In the lab, PbHfO3 (Pbam) shows a volume of 14.10 Å³/atom (100 K, diffraction). Calculations on cubic PbHfO3 with PBEsol yield a mean atomic volume of 13.9 Å³ per atom.
Calculations on NbSiC2 in P3m1, #156 ([11-20] axis strained uniaxially by -1%) with PBEsol yield a mean atomic volume of 12.0 Å³ per atom.
Calculations on wurtzite BeSe in P63mc (-3% biaxial strain in the (0001) plane) with r²SCAN yield a mean atomic volume of 16.4 Å³ per atom.
Calculations on cesium barium iodide (CsBaI3) in Pnma, #62 ([001] axis strained uniaxially by -0.75%) with r²SCAN yield a mean atomic volume of 50.6 Å³ per atom.
With PBEsol, we obtain for RuNiGe2 in Pmn21 (-2% biaxial strain in the (010) plane) a mean atomic volume of 13.7 Å³ per atom.
With r²SCAN+D3(BJ), we obtain for WTiS3Te in P3m1, #156 a mean atomic volume of 20.5 Å³ per atom.
Experimentally, PtSb2 (Pa-3) has a volume of 22.28 Å³/atom (diffraction). Calculations on geversite (PtSb2) with PBE yield a mean atomic volume of 23.4 Å³ per atom.
Calculations on lithium manganese chromium fluoride (LiMnCrF6) in P42nm, #102 with PBE+U yield a mean atomic volume of 12.1 Å³ per atom.
With PBE+D3(BJ), we obtain for In3GaSe2S2 in P3m1, #156 ((0001) plane strained biaxially by +1.5%) a mean atomic volume of 26.8 Å³ per atom.
With PET-OMat-S (machine-learned potential), we obtain for B2 CaCd a mean atomic volume of 28.6 Å³ per atom.
With PBE, we obtain for CuPt-ordered GaAlAs2 in R3m (+3.6% biaxial strain in the (0001) plane) a mean atomic volume of 25.0 Å³ per atom.
Calculations on Zr3Ge3N8 in Imm2, #44 with PBE yield a mean atomic volume of 12.5 Å³ per atom.
Calculations on L10 AgAu in P4/mmm, #123 ([100] axis strained uniaxially by -1%) with r²SCAN yield a mean atomic volume of 17.4 Å³ per atom.
With PBE+D3(BJ), we obtain for GaBNP in P-6m2, #187 ([11-20] axis strained uniaxially by +0.8%) a mean atomic volume of 14.9 Å³ per atom.
With MACE-MPA-0 (machine-learned potential), we obtain for Mo2Cu intermetallic in P-3m1, #164 a mean atomic volume of 14.9 Å³ per atom.
Measurements on unstrained GeS (Pnma) find a volume of 20.54 Å³/atom (diffraction). Calculations on GeS in R3m (-0.75% biaxial strain in the (0001) plane) with LDA yield a mean atomic volume of 18.7 Å³ per atom.